First-principles data

Within r2SCAN meta-GGA, Co8FeHf3 [R3m] is found to have a largest atomic moment of 3.13 μB, a magnetisation of 0.95 T, a size of the spin polarisation at Fermi level of 32 % and a lead of parallel spins over the best other order of 30 meV per magnetic atom.
GaTe2Y3 [Immm] was studied in r2SCAN meta-GGA, where its density equals 5.76 g/cm³, its energy above competing phases equals 19 meV/atom, its cohesive energy equals 4.61 eV/atom and its states at Fermi level equals 0.26 per eV per atom.
Within r2SCAN meta-GGA, La2Ru5B4 [Fmmm] is found to have a shear modulus of 71 GPa and a Young's modulus of 187 GPa.
The (113) surface of GeSn3 [P-4m2] was studied in r2SCAN meta-GGA, where its surface energy equals 0.70 J/m2.
Within r2SCAN meta-GGA, Ti4NiBi2 [I4/mcm] is found to have a volume of 19.4 Å³/atom.
Cl2ISi [C2/m] was studied in HSE06 hybrid DFT, where its calculated band gap equals 4.42 eV.
Cu2GeS2Se2Zn [Pmn2_1] was studied in HSE06 hybrid DFT, where its calculated band gap equals 1.45 eV. Experiment gives Cu2GeS2Se2Zn (alloy, I-4) a band gap of 1.69 eV (film, external quantum efficiency edge).
Within derived from the RPA on the volume (on r2SCAN's orbitals), AlV3 [Pm-3n] is found to have a density by the RPA of 5.57 g/cm³.
Within r2SCAN meta-GGA, the (10-12) surface of BaO3Sr2 [P-3m1] is found to have a surface energy of 0.52 J/m2.
Within r2SCAN+rVV10, the (100) surface of Al2SiTe [I-42d] is found to have a surface energy of 0.91 J/m2.
CuNi3 [I4/mmm] was studied in r2SCAN meta-GGA, where its density equals 9.29 g/cm³, its energy above competing phases equals 41 meV/atom, its cohesive energy equals 4.42 eV/atom and its states at Fermi level equals 0.84 per eV per atom.
N3Sc2Ti [I4/mmm] was studied in PBEsol+DMFT at 600 K, paramagnetic, where its mass enhancement by DMFT equals 1.12, its electronic heat capacity coefficient γ by DMFT, per formula unit equals 3.6 mJ/(mol K²), its instantaneous local moment by DMFT equals 1.374 μB, its lasting local moment by DMFT equals 0.08 μB and its paramagnet's gap by DMFT equals 0.0 eV.
Within HSE06 hybrid DFT, SrCaCl2F2 [P4/nmm] is found to have a calculated least direct gap of 6.92 eV.
Within AFQMC on cohesion (against r2SCAN), Ba2F6Mg [I4/mmm] is found to have a correction by AFQMC to the cohesive energy of -0.07 eV per atom.
Within AFQMC on the volume (with the RPA's size correction), Bi2O6Sr [P-31m] is found to have a bulk modulus by AFQMC of 70 GPa, a volume by AFQMC of 15.77 Å³ per atom and a correction by AFQMC to the volume of -1.7 %. As measured, Bi2O6Sr (P-31m) has a volume of 15.77 Å³/atom (diffraction).
Within OFR2, Co3Pa [Pm-3m] is found to have a largest atomic moment of 0.66 μB, a magnetisation of 0.31 T, a size of the spin polarisation at Fermi level of 68 % and a lead of parallel spins over the best other order of 34 meV per magnetic atom.
Within r2SCAN meta-GGA, BaZn2O3 [Immm] is found to have a bulk modulus of 128 GPa.
Within the RPA on the volume (on r2SCAN's orbitals), Cu2Li [Immm] is found to have a volume by the RPA of 12.07 Å³ per atom.
Within the RPA on formation and cohesion (on r2SCAN's orbitals), HfTi3 [P6_3/mmc] is found to have a cohesive energy by the RPA of 5.02 eV per atom.
Sr3Fe2O7 [Cmcm] was studied in r2SCAN meta-GGA (remark: the magnetic order is undecided), where its largest atomic moment equals 3.38 μB, its magnetisation equals 0.62 T, its size of the spin polarisation at Fermi level equals 34 % and its lead of parallel spins over the best other order equals -1 meV per magnetic atom. Measurements on Sr3Fe2O7 (I4/mmm) find an ordered moment of 3.58 μB (for Fe, give or take 0.11, the in-plane moment of an elliptical helix, smaller along c, at 10 K, by neutron diffraction, on a single crystal).
Within HSE06 hybrid DFT, CePtSb [F-43m] is found to have a calculated band gap of 1.00 eV.
MgZn7Se8 [F-43m] was studied in HSE06 hybrid DFT, where its volume equals 23.6 Å³/atom.
Within DD-r2SCANH with spin-orbit coupling, YIn(PO4)2 [I-4m2] is found to have an excess of the least direct gap over the band gap by DD-r2SCANH of 0.00 eV.
The (11-20) surface of Co4FeGa [P3m1] was studied in r2SCAN meta-GGA, where its surface energy equals 2.17 J/m2.
Within HSE06 hybrid DFT, CoO4Te [P2_1/c] is found to have a formation energy of -1.16 eV/atom.
Al2Co3Sc [P-3m1] was studied in r2SCAN meta-GGA, where its density equals 6.07 g/cm³, its energy above competing phases equals 21 meV/atom, its cohesive energy equals 4.67 eV/atom and its states at Fermi level equals 0.35 per eV per atom.
B2 AuZn [Pm-3m] was studied in the RPA on the bulk modulus (on r2SCAN's orbitals), where its bulk modulus by the RPA equals 128.5 GPa. Measurements on it find a bulk modulus of 131.5 GPa (single crystal, from measured elastic constants).
Within r2SCAN meta-GGA, Al2AsP [P-4m2] is found to have a calculated band gap of 1.59 eV.
AgCdNaSe2 [P2/m] was studied in r2SCAN meta-GGA, where its bulk modulus equals 35 GPa.
Within G0W0@r2SCAN, with spin-orbit coupling where it matters, at 300 K, InSiTe3 [P-31m] (start: r²SCAN, carriers: electrons) is found to have a density-of-states mass of the electrons by G0W0 of 0.95 mₑ.
Within r2SCAN meta-GGA, the (011) surface of As3InRh4 [Imm2] is found to have a surface energy of 1.25 J/m2.
O13P3Ti3 [P2_1/m] was studied in derived from the RPA on the spins' coupling (on r2SCAN+U's orbitals), where its lead of the best antiparallel order over parallel spins by the RPA equals 24 meV per magnetic atom.